C6H4AgN3O3 (P-1): calculated and measured properties

Volume. Experiment gives 10.12 Å³/atom (153 K, diffraction). Calculations give 9.6 Å³/atom with r2SCAN+rVV10.